Calculated properties

crystal, symmetry, system, theory, volume [Å³ per atom], measured
phenacite-type germanium nitride, -, -1.2% biaxial strain in the (0001) plane, PBEsol, 12.3, -
ordered HgS0.5Se0.5, "P-4m2, No. 115", -, PET-MAD-S 1.6 (machine-learned potential), 27.9, -
GeSi4C7, "P-6, No. 174", -, LDA, 13.0, -
hexagonal boron nitride, -, +1% uniaxial strain along [1-100], GFN1-xTB (tight binding), 9.3, unstrained BN (P63/mmc): volume = 9.04 Å³/atom (diffraction)
HfTiMo2CN3, "P3m1, No. 156", +2.4% uniaxial strain along [1-100], PBE, 10.8, -
geversite (platinum diantimonide), -, -, PBEsol, 22.4, volume = 22.28 Å³/atom (diffraction)
sodium germanate, "Cmc21, No. 36", at 15 GPa, r2SCAN, 11.5, Na2GeO3 (Cmc21) at ambient pressure: volume = 13.78 Å³/atom (diffraction)
LuGaSn, "Imma, No. 74", at 4.5 GPa, MACE-MPA-0 (machine-learned potential), 21.7, -
GeZnSSe, "Amm2, No. 38", -, rev-vdW-DF2, 20.3, -
FeCoB2, "Imma, No. 74", -, PET-OMat-S (machine-learned potential), 7.9, -
zinc-blende Si0.5Ge0.5, -, +1% uniaxial strain along [111], GFN1-xTB (tight binding), 23.3, -
VCoSi4, "R-3m, No. 166", -, PBEsol, 13.7, -
CaCu5-type GdCo5, -, -3% uniaxial strain along [0001], SevenNet-0 (machine-learned potential), 13.9, unstrained GdCo5 (P6/mmm): volume = 14.16 Å³/atom (diffraction)
MoSn2Se6, "R-3, No. 148", -, LDA, 23.6, -
delta-hafnium nitride, -, -, PBEsol, 11.4, volume = 11.53 Å³/atom (diffraction)
NiTa2, "Fm-3m, No. 225", +1.6% uniaxial strain along [001], EAM (force field), 16.6, unstrained NiTa2 (I4/mcm): volume = 15.55 Å³/atom (diffraction)
ordered W0.75Mo0.25O3, "Pmm2, No. 25", +3% uniaxial strain along [010], r2SCAN, 14.1, -
ordered Ga0.75Al0.25N, "Pm, No. 6", +2% biaxial strain in the (001) plane, PET-OMat-S (machine-learned potential), 11.8, -
SnSi3C4, P-43m, at 4 GPa, r2SCAN, 11.4, -
C15 NaAu2, -, -, PET-MAD-S 1.6 (machine-learned potential), 20.3, volume = 20.16 Å³/atom (diffraction)
MnFe4Pd2Ni3, "P4mm, No. 99", +2.25% uniaxial strain along [100], PET-OMat-S (machine-learned potential), 12.6, -
MgIn2TiO6, "P4/mmm, No. 123", -, PBEsol, 11.4, -
dhcp Al, P63/mmc, +1% biaxial strain in the (0001) plane, revPBE, 16.6, unstrained Al (Fm-3m): volume = 16.41 Å³/atom (diffraction)
Sr2TiCrO6, "P4/mmm, No. 123", -, PBEsol, 11.4, -
NaCrSe2, "R-3m, No. 166", -, PBEsol, 20.2, "volume = 20.34 Å³/atom (4 K, diffraction)"
RuAg, Cmmm, -, MACE-MPA-0 (machine-learned potential), 15.9, -
ordered Ge0.75Si0.25, "P-6m2, No. 187", +2% uniaxial strain along [0001], GFN1-xTB (tight binding), 24.0, -
B1 sodium iodide, -, -3% uniaxial strain along [111], PBE+D3, 32.6, unstrained NaI (Fm-3m): volume = 33.90 Å³/atom (diffraction)
PtNiSi4, R-3m, at 2 GPa, PBEsol, 14.5, -
PbNbAsO6, "P312, No. 149", -, r2SCAN, 13.7, -
Pb5C4Ge, R3m, -, PBEsol, 21.4, -
Pd5Hg, "P3m1, No. 156", -, SevenNet-0 (machine-learned potential), 16.5, -